DFT results

DFT (PBEsol) run on YPd2Al (P63/mmc) finished: bulk modulus = 116 GPa
vdW-DF3-opt1 run on trigonal AlB2P2Sb (P3m1, #156) finished: hole mass (harmonic mean over directions) = 0.285 m_e
TM run on SrCu2BiF8 (P-1) finished: magnetic moment = 0.08 μB per atom
PET-OMat-S (machine-learned potential) run on trigonal GaVGe (P3_112, #151) finished: lowest optical phonon at the zone centre (negative if imaginary) = 88.08 cm⁻¹
BLYP run on CoPtNi2Si4 (Pm), +2% uniaxial strain along [100] finished: density of states within about 0.2 eV of the Fermi level = 0.269 states/eV per atom
DFT (PBEsol) run on MnRuSi (Cm), on the lattice of MnFeSi finished: mean distance to the nearest neighbour = 2.338 Å, mean distance from the Ru site to its 8 nearest neighbours = 2.393 Å
r2SCAN+D4 run on monoclinic antimony pentachloride (P2_1/c, #14), at 1 GPa finished: electron effective mass = 0.99 electron masses
DFT (r2SCAN) run on fct iron platinum finished: lattice constant a = 2.729 Å, lattice constant c = 3.734 Å, density = 14.99 g/cm³, mean distance to the nearest neighbour = 2.685 Å, shortest distance from Fe to its first shell of neighbours = 2.685 Å, longest distance from Fe to its first shell of neighbours = 2.729 Å; vs observed: a = 2.719, c = 3.722 Å (CuAu type (L1_0), primitive tetragonal cell, c/a = 1.369); FePt (tetraferroplatinum, tetragonal, P4/mmm): density 15.16 g/cm³
rev-vdW-DF2 run on monoclinic P4Se2S3 (C2/c, #15) finished: median energy of the optical transitions = 3.436 eV
PBEsol+D3(BJ) run on cubic Pt3Nb (Pm-3m, #221) finished: elastic constant C44 = 114.3 GPa, Poisson's ratio (Hill average) = 0.349, longitudinal speed of sound in a polycrystal = 4.835 km/s, transverse speed of sound in a polycrystal = 2.326 km/s, elastic Debye temperature = 315.8 K
SevenNet-0+D3(BJ) (machine-learned potential) run on C26H16Se2 (P2/c) (remark: doubtful: it relaxed to a cell whose proportions differ from the given one's by over 8%) finished: volume = 10.5 Å³ per atom
AM05 run on hexagonal CuAu2Co2Sb (P-6m2, #187) finished: density of states within about 0.2 eV of the Fermi level = 1.098 states/eV per atom, spin polarisation near the Fermi level = -47.99 %, largest spin moment on one atom = 1.377 μB
DFT (LDA) run on cubic GaPtNiRu (F-43m, #216), on the lattice of RuNiPtAl finished: magnetic moment = 0.00 μB per atom
rVV10 run on C6H14AgN4O12 (P-1), +2% biaxial strain in the (001) plane, other dimensions held (remark: doubtful: the average over energy may be far from the value at the Fermi level itself, and can even change the other way) finished: density of states within about 0.4 eV of the Fermi level = 0.110 states/eV per atom
GLLB-SC run on NaBrF2 (R-3m), at 5 GPa (remark: doubtful: the differences between the cells may be largely numerical noise or rounding) finished: hole mass (harmonic mean over directions) = 1.230 m_e
GAM run on trigonal Mg3STe2 (P3m1, #156) finished: hole mass (harmonic mean over directions) = 0.558 m_e, shear modulus (Hill average) = 14.97 GPa, Young's modulus (Hill average) = 39.40 GPa, elastic constant C11 = 56.05 GPa, elastic constant C12 = 26.54 GPa
DFT (r2SCAN) run on PbO2 (Pnma), +1.5% biaxial strain in the (010) plane (remark: doubtful: the average over energy may be far from the value at the Fermi level itself, and can even change the other way) finished: density of states within about 0.4 eV of the Fermi level = 0.576 states/eV per atom
r2SCAN+D3(BJ) run on trigonal Al2Sr2Te5 (P-3m1, #164) finished: hole mass (harmonic mean over directions) = 0.535 m_e
rigid-ion Morse (force field) run on tetragonal ZnMg2O3 (I4/mmm, #139), +0.5% biaxial strain in the (100) plane finished: energy relative to the unstrained cell = 0.499 meV/atom, mean in-plane stress, positive in tension = 1.719 GPa
DFT (r2SCAN) run on trigonal Al2Co8MoNb (P3m1, #156) (remark: doubtful) finished: elastic constant C11 = 238.6 GPa, elastic constant C12 = 162.7 GPa, elastic constant C13 = 130.0 GPa, elastic constant C33 = 293.3 GPa, elastic constant C44 = -17.15 GPa
PBEsol+DMFT run on rhombohedral Ni3Pt2Co2 (R-3m, #166), -3.6% uniaxial strain along [1-100], other dimensions held finished: largest lasting moment of a d shell in the paramagnet = 1.226 μB, largest instantaneous moment of a d shell = 1.769 μB, mass enhancement of the quasiparticles = 2.638
r2SCAN+D3(BJ) run on triclinic C30H12O4 (P-1, #2), at 8 GPa finished: volume = 7.5 Å³ per atom; vs observed: C30H12O4 (P-1) at ambient pressure: volume 9.88 Å³/atom (298 K, diffraction)
hybrid DFT (HSE06) run on orthorhombic magnesium tetraboride (Pnma, #62), -1.2% biaxial strain in the (100) plane finished: calculated smallest direct gap = 1.108 eV, hole mass (harmonic mean over directions) = 0.238 m_e, energy relative to the unstrained cell = 3.134 meV/atom, mean in-plane stress, positive in tension = -4.686 GPa
DFT (r2SCAN) run on Fe4Ti3Si (Im-3m) finished: volume = 12.0 Å³ per atom
DFT (r2SCAN) run on Pd5NiGe4 (Pm), -1.5% uniaxial strain along [100] finished: longest distance from Pd to its first shell of neighbours = 3.289 Å, mean transverse strain = 0.760 %
DFT (PBEsol) run on cubic Zn2AgHf (Fm-3m, #225) finished: calculated band gap = 0.00 eV
MACE-MPA-0 (machine-learned potential) run on Co3FeNi2 (P3m1) finished: shear modulus (Hill average) = 66.98 GPa, Young's modulus (Hill average) = 177.8 GPa, elastic constant C11 = 306.5 GPa, elastic constant C12 = 120.1 GPa, elastic constant C13 = 89.03 GPa, elastic constant C33 = 334.7 GPa
DFT (PBEsol) run on orthorhombic ZnCu2GeTe4 (Ama2, #40) finished: formation energy = -0.10 eV per atom
DD-r2SCANH run on Mg2YSbO6 (R3), on the lattice of Mg2YBiO6 finished: calculated smallest direct gap = 6.524 eV
DFT (PBEsol) run on tetragonal Pd2Co3Fe3 (P4mm, #99), at 6 GPa finished: volume = 11.6 Å³ per atom
DFT (PBEsol) run on tetragonal PdCoFe2 (I4/mmm, #139) finished: magnetic moment = 1.80 μB per atom
r2SCAN+rVV10+SOC run on monoclinic C2F3N (P2_1/c, #14), at 1.5 GPa (remark: doubtful) finished: hole mass (harmonic mean over directions) = 5.193 m_e